{"formula": "Sn2Rh", "sg": "Fm-3m, No. 225", "xc": "PBEsol+SOC", "calculated energy band gap [eV]": 0.0, "measured": "Sn2Rh (C16, I4/mcm): band gap 0 eV (a metal, no gap)"}
{"formula": "Mo2W3Nb3", "sg": "Cmm2, No. 35", "case": "uniaxial strain ε = +3% along [100]", "xc": "HSE", "calculated energy band gap [eV]": 0.0}
{"formula": "La2CoPt3Ge4", "sg": "P-4m2", "case": "no spin", "xc": "GGA-PBEsol", "calculated energy band gap [eV]": 0.0}
{"formula": "ZrNi6Zn", "sg": "P-6m2", "xc": "HSE", "calculated energy band gap [eV]": 0.0}
{"formula": "MgZnSe2", "sg": "R3m", "case": "+0.8% biaxial strain in the (10-10) plane", "xc": "HSE", "calculated energy band gap [eV]": 2.6}
{"formula": "LaScSe3", "sg": "P21/m, No. 11", "xc": "HSE", "calculated energy band gap [eV]": 1.7}
{"formula": "Bi3TlCs4", "sg": "Pmm2, No. 25", "xc": "SG4", "calculated energy band gap [eV]": 0.0}
{"formula": "Zr4P", "sg": "Pm-3m, No. 221", "xc": "HSE", "calculated energy band gap [eV]": 0.0}
{"formula": "V2PdSi2", "sg": "P4/mbm", "case": "-2.25% biaxial strain in the (001) plane, other dimensions held", "xc": "r²SCAN", "calculated energy band gap [eV]": 0.0}
{"formula": "silver aluminum disulfide", "sg": "Pna21, No. 33", "xc": "r2SCAN+rVV10", "calculated energy band gap [eV]": 2.6, "measured": "AgAlS2 (I-42d): band gap 3.13 eV (single crystal, room-temperature gap)"}
{"formula": "iron platinum", "sg": "Amm2, No. 38", "xc": "PBEsol+DMFT", "calculated energy band gap [eV]": 0.0, "measured": "FePt (P4/mmm): band gap 0 eV (metallic, no gap)"}
{"formula": "TiHf2Se4Te2", "sg": "C2/m, No. 12", "xc": "rev-vdW-DF2", "calculated energy band gap [eV]": 0.0}
{"formula": "In5LiS4Se4", "sg": "P-42m, No. 111", "case": "uniaxial strain ε = +1% along [110]", "xc": "HSE", "calculated energy band gap [eV]": 2.1}
{"formula": "Gd3AsO7", "sg": "C2221, No. 20", "xc": "HSE", "calculated energy band gap [eV]": 4.0}
{"formula": "monoclinic trinickel tetraselenide", "xc": "r2SCAN+rVV10", "calculated energy band gap [eV]": 0.0, "measured": "band gap 0 eV (metallic, no gap)"}
{"formula": "Cs2InI5", "sg": "P4/mmm", "xc": "DD-r2SCANH", "calculated energy band gap [eV]": 2.9}
{"formula": "In4LiY5", "sg": "P4/mmm, No. 123", "xc": "AM05", "calculated energy band gap [eV]": 0.0}
{"formula": "Al4PtCoRh2", "sg": "R-3m, No. 166", "case": "+1% isotropic strain within the (0001) plane", "xc": "DFT-LDA", "calculated energy band gap [eV]": 0.0}
{"formula": "Zn2CdSeTe2", "sg": "P3m1, No. 156", "case": "uniaxial strain ε = +0.75% along [11-20]", "xc": "TASK", "calculated energy band gap [eV]": 1.4}
{"formula": "SnZr5Si2", "sg": "I4/mcm, No. 140", "case": "lattice fixed to that of Ti5SnSi2", "xc": "GGA-PBEsol", "calculated energy band gap [eV]": 0.0}
{"formula": "SnCd2GeP3As", "sg": "Pc, No. 7", "xc": "HSE", "calculated energy band gap [eV]": 0.0}
{"formula": "MgSiS3", "sg": "C2/c, No. 15", "xc": "B3PW91", "calculated energy band gap [eV]": 3.5}
{"formula": "ZnSn3Se4", "sg": "R-3m, No. 166", "xc": "HSE", "calculated energy band gap [eV]": 0.0}
{"formula": "pyrochlore-type indium pyrosilicate", "case": "at 10 GPa", "xc": "mBJ", "calculated energy band gap [eV]": 4.4}